We ran GAM on Fe2CoGaC in P2/m, No. 10 and found that its density of states within about 0.4 eV of the Fermi level is 0.848 states/eV per atom, its spin polarisation near the Fermi level is -53.55 % and its largest spin moment on one atom is 2.191 μB. When KLi2AgI4 in Aem2, No. 39 is calculated with HSE06, the volume is 39.2 Å³/atom. When Hf10NiPd in C2/m, No. 12 is calculated with r²SCAN, the formation energy is -0.10 eV/atom. We ran r2SCAN+SOC on silver-site lead (13-fold site) in Ag2Cu in P4/nmm, No. 129 (on 1 of 16 sublattice sites) and found that its substitution energy is 0.52 eV. We ran LDA on the (100) surface of In3GaP4 in I-42m (8.7 Å film) and found that its theoretical smallest direct gap is 0.944 eV. As measured, In0.75Ga0.25P (P63mc) has a band gap of 1.6 eV (nanostructure, 10 K, photoluminescence assigned to band-to-band emission). When the (010) facet of Pb4SnSe2Te3 in C2/m, No. 12 (film thickness 6.7 Å) is calculated with HISS (remark: doubtful: it includes the strain energy of another functional's geometry), the surface energy is 0.48 J/m2. We ran MS-PBEl on ordered Hf0.5Ti0.5Cr2 in F-43m, No. 216 and found that its density of states within about 0.4 eV of the Fermi level is 0.685 states/eV per atom. We ran HSE06 on the (100) surface of Li2HgHF6 in C2/m (5.6 Å film) (remark: doubtful: it includes the strain energy of another functional's geometry) and found that its surface energy is 0.16 J/m2. When a neutral missing rhodium atom in Ca2RhAgN in P4/mmm, No. 123 (vs. pure elements, 30 atoms/cell) is calculated with PBEsol, the formation energy is 2.46 eV. We ran LDA on the (110) facet of W3Cr in Fm-3m, No. 225 (film thickness 8.7 Å) (remark: doubtful) and found that its density of states within about 0.2 eV of the Fermi level is 0.937 states/eV per atom. When a neutral missing hafnium atom (next to 3 Hf, 1 Mo and 12 V) in Hf3V8Mo in Cm, No. 8 (vs. pure elements, 36 atoms/cell) is calculated with PET-MAD-S 1.6 (machine-learned potential), the formation energy is 4.38 eV. When the (100) facet of RaZnPF in P4/nmm, No. 129 (film thickness 8.3 Å) is calculated with r²SCAN, the electron affinity is 2.27 eV. We ran SCAN+rVV10 on arsenic-site tin in In2Ga4As3Sb3 in P31m, No. 157 (on 1 of 9 sublattice sites) (remark: doubtful: it includes the strain energy of another functional's geometry) and found that its substitution energy is 1.12 eV. When a neutral missing aluminum atom (4-fold site) in Ti2CoAl2 in I4mm, No. 107 (25-atom supercell) is calculated with PBEsol, the density of states within about 0.4 eV of the Fermi level is 0.874 states/eV per atom. We ran LDA on a two-dimensional crystal of Sn3TeSeS4 (remark: doubtful) and found that its ionization energy is 6.15 eV. We ran PBEsol+DMFT on bismuth-site tellurium in Cu2BiO4 in C2/c, No. 15 (on 1 of 4 sublattice sites) and found that its largest lasting moment of a d shell in the paramagnet is 0.690 μB and its largest instantaneous moment of a d shell is 0.918 μB. We ran r²SCAN on gallium-site silicon (site 3 of 4) in InGa2P3 in P3m1, No. 156 (on 1 of 12 sublattice sites) and found that its substitution energy is 1.68 eV. We ran optPBE-vdW on iron-site iridium (site 1 of 2) in FeSi2 in Cmce, No. 64 (on 1 of 8 sublattice sites) and found that its net spin moment of the cell is 1 μB and its largest spin moment on one atom is 0.181 μB. We ran LDA on Al2GaTe3 in C2/m, No. 12 and found that its volume is 24.2 Å³/atom. We ran SG4 on zinc-site cadmium (site 2 of 2) in ordered Hg0.5Zn0.5Te in P2, No. 3 (on 1 of 6 sublattice sites) (remark: doubtful: it includes the strain energy of another functional's geometry) and found that its substitution energy is 0.07 eV. We ran PBEsol on the (11-20) facet of K2AlF6 in P-3m1, No. 164 (film thickness 11.2 Å) and found that its work function is 8.24 eV. We ran r²SCAN on phosphorus-site germanium (site 2 of 2) in GaAl5P3Sb3 in Pmm2, No. 25 (on 1 of 6 sublattice sites) and found that its lattice constant a is 4.045 Å, its lattice constant b is 12.51 Å, its lattice constant c is 5.872 Å, its mean distance from the doped site to its 4 nearest neighbours is 2.445 Å and its change in volume per atom is 0.896 %. We ran r²SCAN on CsCNSe in Pnma, No. 62 and found that its volume is 28.3 Å³/atom. We ran optB86b-vdW on ruthenium-site cobalt in TiRu2Ni2Al3 in Amm2, No. 38 (doped with 25% cobalt) and found that its density of states within about 0.4 eV of the Fermi level is 0.497 states/eV per atom. When the (10-10) facet of La6IrSn2 in P-62m, No. 189 (film thickness 22.0 Å) is calculated with vdW-DF-cx, the theoretical band gap is 0.00 eV. We ran MACE-MPA-0 (machine-learned potential) on SrAs2SeS3 in P1, No. 1 and found that its shear modulus (Hill average) is 9.79 GPa, its Young's modulus (Hill average) is 25.28 GPa, its highest zone-centre vibration of the computed cell is 361.5 cm⁻¹, its energy of mixing from SrAs2S4 and SrAs2Se4 in the P1 structure is -6.502 meV/atom, its Poisson's ratio (Hill average) is 0.292 and its longitudinal speed of sound in a polycrystal is 3.130 km/s. When PdIn2 in I4/mcm, No. 140 is calculated with PBEsol, the density of states within about 0.4 eV of the Fermi level is 0.418 states/eV per atom. When keatite (SiO2) is calculated with r²SCAN, the lattice constant a is 7.517 Å. Measurements on it find a = 7.456, c = 8.604 Å (keatite, tetragonal). When CoNi2Cu3Al6 in Cmmm is calculated with r²SCAN, the density of states within about 0.4 eV of the Fermi level is 0.268 states/eV per atom, the spin polarisation near the Fermi level is -11.54 % and the largest spin moment on one atom is 0.948 μB. When ordered HfSn0.5Ge0.5O4 in C2/m, No. 12 is calculated with HSE06, the theoretical widest gap near the Fermi level is 3.763 eV and the theoretical gap between filled and empty levels is 3.763 eV. We ran PBEsol on MnCoFe6Ni16 in Cmmm, No. 65 and found that its bulk modulus is 216 GPa. We ran LAK on La4AsN3 in Pm-3m (remark: doubtful: it includes the strain energy of another functional's geometry) and found that its formation energy is -1.24 eV/atom.